Calculated properties

Calculations on Dy2MgRh (space group Fm-3m) with DFT (r2SCAN) yield a density of 8.36 g/cm³, an energy above competing phases of 139 meV/atom and a states at Fermi level of 0.64 per eV per atom. With hybrid DFT (HSE06), we obtain for LiNdGeO4 (space group Pbcn, orthorhombic) (remark: 4f levels left out) a calculated least direct gap of 6.15 eV. Calculations on ThSbAs (space group P4/nmm, tetragonal) with r2SCAN+rVV10 yield a density of 8.98 g/cm³, a cohesive energy of 5.24 eV/atom and a states at Fermi level of 0.263 per eV per atom. With DFT (PBE), we obtain for LaHO (space group Pnma) a magnetic moment of 0.00 μB/atom. Experimentally, LuNiO3 (P21/c) has a volume of 10.31 Å³/atom (diffraction). Calculations on monoclinic lutetium nickelate with hybrid DFT (HSE06) yield a volume of 10.3 Å³/atom. With DFT (r2SCAN), we obtain for KAg2FeV2O8 (space group P-3, trigonal) a volume of 13.4 Å³/atom. With DFT (r2SCAN), we obtain for V2FePt3 intermetallic (space group P2/c, monoclinic) a formation energy of -0.56 eV/atom. Calculations on Zr2AlSi (space group Amm2) with DFT (r2SCAN) yield a volume of 18.8 Å³/atom.